Crystal	Space group	System	Theory	Result	experiment
AgAu5Cd2	I4/mmm	-	HSE06	mean density of states in a window of roughly ±0.2 eV centred on E_F 0.236 states/eV per atom	-
MoSSe	Pnma	with the lattice vectors of ZrSSe	r²SCAN	mean density of states in a window of roughly ±0.4 eV centred on E_F 0.844 states/eV per atom	-
NaIn₂GaI₄	P2/m	uniaxial [001] strain of -0.75%	r²SCAN	longest In bond length in the first coordination shell 3.498 Å; mean transverse normal strain 0.296 %	-
fluorite-type NiSi₂	-	-	LDA	mean density of states in a window of roughly ±0.2 eV centred on E_F 0.294 states/eV per atom; ⟨v_F⟩ 6.675 10⁵ m/s; unscreened plasma energy averaged over polarisation directions 5.642 eV; orientation-averaged ρλ product 12.52 10⁻¹⁶ Ω m²	plasma energy = 4.6 eV